Calculated properties

crystal & symmetry & case & expt. & functional & remark & result \\
\hline
W₄Ge₃Si₅ & Amm2, orthorhombic & Al substitutional on Si (AlSi) (next to 3 Ge, 2 Si and 5 W), 5% Al & - & r2SCAN meta-GGA & - & unit-cell edge length a 9.215 Å; cell length b 4.606 Å; lattice parameter c 7.962 Å; mean dopant–neighbour distance over the 10 closest atoms 2.664 Å; atomic volume change ΔΩ/Ω0 0.281 % \\
ZrAu2Al2 & P4/nmm & - & - & r2SCAN meta-GGA & - & unit-cell edge length a 4.094 Å; lattice parameter c 10.82 Å; density 9.873 g cm⁻³; average nearest-neighbor distance 2.597 Å; minimum atomic pair distance r_min 2.392 Å \\
ZnHgSSe & Cm & under -3% of biaxial strain in the (10-10) plane (on the ordered crystal's own axes) & - & GGA-PBEsol & - & unit-cell edge length a 7.269 Å; cell length b 3.939 Å; lattice parameter c 6.485 Å \\
Hf₂Zr₃N₄ & P3̄m1, trigonal & - & - & r2SCAN meta-GGA & - & unit-cell edge length a 3.229 Å; lattice parameter c 13.19 Å \\
SrNi₄Cu₈ & C2/m, monoclinic & Zn substitutional on Ni (ZnNi), 1 in 8 & - & GGA-PBEsol & - & unit-cell edge length a 9.675 Å; cell length b 8.388 Å; lattice parameter c 4.739 Å; mean dopant–neighbour distance over the 10 closest atoms 2.500 Å; atomic volume change ΔΩ/Ω0 1.131 % \\
SrAuAs & P6₃/mmc, hexagonal & Se substitutional on As (SeAs), 1 in 8 & - & r2SCAN meta-GGA & - & unit-cell edge length a 4.530 Å; lattice parameter c 8.430 Å; mean dopant–neighbour distance over the 3 closest atoms 2.821 Å; atomic volume change ΔΩ/Ω0 0.738 % \\
HfZr₂TiN₄ & P6̄m2, hexagonal & Cr substitutional on Ti (CrTi), 1 in 4 & - & r2SCAN meta-GGA & doubtful: the cells may be in different spin or electronic states, so their differences needn't come from the stated change & unit-cell edge length a 3.111 Å; lattice parameter c 10.80 Å; mean dopant–neighbour distance over the 6 closest atoms 2.189 Å; atomic volume change ΔΩ/Ω0 -0.082 % \\
Sr₂NiGe & R3m, rhombohedral & - & - & r2SCAN meta-GGA & - & unit-cell edge length a 4.228 Å; lattice parameter c 24.59 Å \\
HfCo₂NiSi₅ & P3m1, trigonal & Sn substitutional on Si (SnSi) (site 5 of 5), 1 in 20 & - & r2SCAN meta-GGA & - & unit-cell edge length a 3.887 Å; lattice parameter c 9.706 Å; mean dopant–neighbour distance over the 4 closest atoms 2.478 Å; atomic volume change ΔΩ/Ω0 2.014 % \\
alpha-AgGaO2 & R-3m & Hf substituting for Ga, 1 in 7 & - & r2SCAN meta-GGA & - & unit-cell edge length a 3.018 Å; lattice parameter c 19.02 Å; mean dopant–neighbour distance over the 6 closest atoms 2.085 Å; atomic volume change ΔΩ/Ω0 4.459 % \\
CoSn2 & I4/mcm & - & a = 6.361, c = 5.45 Å (tetragonal) & r2SCAN meta-GGA & - & unit-cell edge length a 6.311 Å; lattice parameter c 5.427 Å; density 9.107 g cm⁻³; average nearest-neighbor distance 2.714 Å; minimum atomic pair distance r_min 2.714 Å \\
Mn₂Co₃Ge & P3̄m1, trigonal & Al substitutional on Ge (AlGe), 1 in 6 & - & GGA-PBEsol & - & unit-cell edge length a 3.987 Å; lattice parameter c 9.778 Å; mean dopant–neighbour distance over the 8 closest atoms 2.462 Å; atomic volume change ΔΩ/Ω0 -0.193 % \\
Pb₅Sn₂Se₇ & P1̄, triclinic & - & - & GGA-PBEsol & - & unit-cell edge length a 6.060 Å; cell length b 7.422 Å; lattice parameter c 9.585 Å \\
Ga2Se2Te & I41md & Bi substituting for Te, 1 in 6 & - & HSE06 hybrid DFT & - & unit-cell edge length a 7.374 Å; lattice parameter c 10.87 Å; mean dopant–neighbour distance over the 2 closest atoms 2.715 Å; atomic volume change ΔΩ/Ω0 0.117 % \\
Cs₃RbAg₂P₂ & Pm, monoclinic & - & - & r2SCAN meta-GGA & - & unit-cell edge length a 6.644 Å; cell length b 6.300 Å; lattice parameter c 6.846 Å \\
Ti2STe3 & Pm & - & - & r²SCAN+D3(BJ) & - & unit-cell edge length a 6.358 Å; cell length b 3.674 Å; lattice parameter c 6.551 Å \\
Ba₃Sc₂BiO₉ & P3̄m1, trigonal & Ca substitutional on Ba (CaBa) (site 2 of 2), 1 in 6 & - & r2SCAN meta-GGA & - & unit-cell edge length a 5.881 Å; lattice parameter c 7.241 Å; atomic volume change ΔΩ/Ω0 -1.756 % \\
Ba₂GeO₂Te₂ & P2₁/m, monoclinic & - & - & GGA-PBEsol & - & unit-cell edge length a 7.081 Å; cell length b 6.376 Å; lattice parameter c 8.173 Å; density 5.944 g cm⁻³; average nearest-neighbor distance 2.287 Å; angle β between the conventional lattice vectors a and c 106.1 degrees \\
Be₂ZnSe₃ & Cc, monoclinic & As substitutional on Se (AsSe) (site 1 of 3), 1 in 18 & - & r2SCAN meta-GGA & - & unit-cell edge length a 6.545 Å; cell length b 11.35 Å; lattice parameter c 6.478 Å; mean dopant–neighbour distance over the 4 closest atoms 2.322 Å; atomic volume change ΔΩ/Ω0 0.067 % \\
1T-zirconium ditelluride & P3̄m1, trigonal & - & a = 3.946, c = 6.624 Å (single crystal, single-crystal X-ray diffraction) & r²SCAN+D3(BJ) & - & unit-cell edge length a 3.985 Å; lattice parameter c 6.716 Å \\
Ca₂Mg₉La & C2/m, monoclinic & Zn substitutional on Mg (ZnMg) (site 3 of 3), 1 in 27 & - & r2SCAN meta-GGA & - & unit-cell edge length a 10.55 Å; cell length b 6.161 Å; lattice parameter c 10.52 Å; mean dopant–neighbour distance over the 7 closest atoms 2.959 Å; atomic volume change ΔΩ/Ω0 -1.493 % \\
Fe7GaAl4 & P-3m1 & - & - & GGA-PBEsol & - & unit-cell edge length a 4.043 Å; lattice parameter c 10.09 Å \\
TaZn₃ & P4/mmm, tetragonal & Mn substitutional on Ta (MnTa), 1 in 8 & - & GGA-PBEsol & - & unit-cell edge length a 2.825 Å; lattice parameter c 7.239 Å; mean dopant–neighbour distance over the 12 closest atoms 2.753 Å; atomic volume change ΔΩ/Ω0 -0.694 % \\
zinc molybdate (ZnMoO₄) & P2₁/c, monoclinic & vanadium substitutional on Mo, 1 in 4 & - & GGA-PBEsol & - & unit-cell edge length a 5.960 Å; cell length b 10.15 Å; lattice parameter c 11.73 Å; mean dopant–neighbour distance over the 4 closest atoms 1.702 Å; atomic volume change ΔΩ/Ω0 -1.574 % \\
V₃Co₂Ga₂ & R3̄m, rhombohedral & Mo substitutional on vanadium (Mo_V) (next to 4 Co, 6 Ga and 4 V), 1 in 12 & - & r2SCAN meta-GGA & doubtful & unit-cell edge length a 4.149 Å; lattice parameter c 17.90 Å; mean dopant–neighbour distance over the 14 closest atoms 2.745 Å; atomic volume change ΔΩ/Ω0 1.414 % \\
In₆PAs₃Sb₂ & P4̄m2, tetragonal & Cd substitutional on In (CdIn) (next to 4 As), 1 in 12 & - & r2SCAN meta-GGA & - & unit-cell edge length a 4.382 Å; lattice parameter c 18.79 Å; mean dopant–neighbour distance over the 4 closest atoms 2.655 Å; atomic volume change ΔΩ/Ω0 -0.326 % \\
V5MoFe2 & I4/mmm & Cr substituting for Mo, 1 in 4 & - & r2SCAN meta-GGA & - & unit-cell edge length a 5.842 Å; lattice parameter c 5.824 Å; mean dopant–neighbour distance over the 8 closest atoms 2.492 Å; atomic volume change ΔΩ/Ω0 -1.191 % \\
BaTeS₃ & Pnma, orthorhombic & - & - & HSE06 hybrid DFT & - & unit-cell edge length a 7.545 Å; cell length b 6.968 Å; lattice parameter c 11.09 Å; density 4.116 g cm⁻³; average nearest-neighbor distance 2.542 Å; minimum atomic pair distance r_min 2.352 Å \\
Ca₂Rh₂As & P1̄, triclinic & - & - & r2SCAN meta-GGA & - & unit-cell edge length a 5.612 Å; cell length b 5.613 Å; lattice parameter c 7.586 Å \\
Co₂NiAg & I4/mmm, tetragonal & - & - & GGA-PBEsol & - & unit-cell edge length a 3.574 Å; lattice parameter c 7.516 Å; density 9.840 g cm⁻³; average nearest-neighbor distance 2.527 Å; minimum atomic pair distance r_min 2.527 Å \\
In₇NP₆ & Cm, monoclinic & Sb substitutional on P (SbP) (site 3 of 3), 1 in 12 & - & r2SCAN meta-GGA & - & unit-cell edge length a 7.104 Å; cell length b 28.93 Å; lattice parameter c 4.111 Å; mean dopant–neighbour distance over the 4 closest atoms 2.758 Å; atomic volume change ΔΩ/Ω0 2.346 % \\
CuGa₃As₂Te₂ & P4̄m2, tetragonal & Bi substitutional on As (BiAs), 1 in 8 & - & r2SCAN meta-GGA & - & unit-cell edge length a 4.156 Å; lattice parameter c 11.82 Å; mean dopant–neighbour distance over the 4 closest atoms 2.669 Å; atomic volume change ΔΩ/Ω0 2.185 % \\